formula & symmetry & system & method & remark & result & expt. \\
\hline
Zn-MOF-74 with Ni substituted at 1 of the six metal sites and H on the linker rings & - & - & r2SCAN-D4 & - & binding of PH3 88.9 kJ/mol; binding of CO2 43.9 kJ/mol; largest sphere that fits 11.4 Å; largest sphere that passes 11 Å & - \\
Ti5N6 & C2/m & He in an interstitial position (He(i)) & r2SCAN & - & binding energy of one added He atom -1.08 eV; volume that one added He atom takes up 2.3 Å³; change of the cell's net moment with one He atom added 0.00 μB & - \\
LaYSe2S & P21/m & - & r2SCAN & - & volume 27 Å³/atom & - \\
SiC: 4H-SiC with 3 C and 1 O added, and 2 Si removed, structure 93a7b8 & - & - & r2SCAN & - & energy from the start -7.57 eV & - \\
Ba3P2 (barium phosphide) & Pnma & - & r2SCAN+rVV10 & - & volume 35 Å³/atom & - \\
MgGa2Se4 (magnesium gallium selenide) & I-42m & - & HSE06 & - & theoretical least direct gap 2.21 eV & MgGa2Se4 (defect chalcopyrite-like, tetragonal, I-4): band gap 2.96 eV (powder, 300 K, UV-Vis-NIR diffuse reflectance) \\
TaO(AsO4) & P212121 & (010) facet & r2SCAN & - & ionization energy 8.4 eV & - \\
Y2NiIn & Amm2 & - & r2SCAN & - & net moment 0.0 μB/atom & - \\
Li2MgGeO4 & Pmn21 & - & r2SCAN & - & net moment 0.0 μB/atom & - \\
Ta2N3 & P-4m2 & - & LDA & - & density 13.54 g/cm³; states at Fermi level 0.20 per eV per atom & - \\
Heusler Co2VGa & - & - & PBEsol & - & energy of formation -0.3 eV/atom & formation enthalpy -113 kJ/mol (at 298 K, by direct synthesis calorimetry) \\
(111)-oriented diamond with surface coverages of ⅓ OH and ⅔ H under an applied strain of −1.5% & - & - & r2SCAN & - & ionisation potential 3.82 eV; electron affinity -0.582 eV & - \\
HgFe12O13Cl12 & P-1 & - & r2SCAN+U+rVV10 & - & volume 19 Å³/atom & - \\
ZrSiO4 & I41/amd & gap: HSE06, wavelength: 193, thickness: 500 & an independent-particle absorption spectrum (r2SCAN, shifted to HSE06's gap) & - & Abbe number 51.5 & - \\
BeB2O4 & I-42d & - & r2SCAN & - & energy of formation -2.6 eV/atom & - \\
(001) BaSc3Sb2 surface & P4/nmm & - & PBE & - & surface energy 0.1 J/m2 & - \\
ZrZn & Pm-3m & - & r2SCAN+rVV10 & - & density 7.16 g/cm³; energy above competing phases -29 meV/atom; cohesive energy 4.16 eV/atom; states at Fermi level 0.15 per eV per atom & - \\
ZrO2: monoclinic ZrO2 with 2 N and 3 H added, in charge state +1, structure 80b3bc & - & - & r2SCAN & - & energy from the start 0.05 eV & - \\
Sc6WO12 & R-3 & element: W & PBEsol+U+V (U and V by linear response) & - & largest moment of an atom by PBEsol+U+V 0.00 μB & - \\
Zn4Al & P-3m1 & - & PBEsol & - & theoretical band gap 0.0 eV & - \\
(221) BaPd surface & Pm-3m & - & PBE & perhaps lowered by a distortion & surface energy 0.5 J/m2 & - \\
PbCrO4 & I41/a & (001) surface & band alignment in G0W0 (on r2SCAN's bands) & - & ionisation energy by G0W0 at the most stable face 7.83 eV; electron affinity by G0W0 4.80 eV & - \\
(110) BaSrPt surface & F-43m & - & r2SCAN+rVV10 & - & surface energy 0.6 J/m2 & - \\
NaAgSc2O4 & P-3m1 & - & r2SCAN & no self-trapped carrier was found & hole self-trapping energy 0.00 eV & - \\
Nb2SnB & P63/mmc & - & r2SCAN & - & density 7.98 g/cm³; energy above competing phases 29 meV/atom; cohesive energy 6.06 eV/atom; states at Fermi level 0.51 per eV per atom & - \\
cubic cesium lead fluoride & - & - & r2SCAN & - & bulk modulus 46 GPa & - \\
PbHfO4 & Cmmm & - & r2SCAN & - & electronic permittivity by r2SCAN 5.11 & - \\
CsIn(SeO3)2 & R-3m & - & HSE06 & - & theoretical band gap 5.1 eV & - \\
RbScTe2 & R-3m & start: r²SCAN & GW (G0W0 from r2SCAN) & - & theoretical band gap 2.2 eV & - \\
SrAgSF & P4/nmm & - & r2SCAN & - & energy of formation -2.3 eV/atom & - \\
rutile chromium dioxide & P42/mnm & - & r2SCAN+U & - & net moment 0.7 μB/atom & saturation moment per atom 0.677 μB (extrapolated to 0 K) \\
CsCl-type MnZn & - & - & r2SCAN & - & net moment 0.0 μB/atom & - \\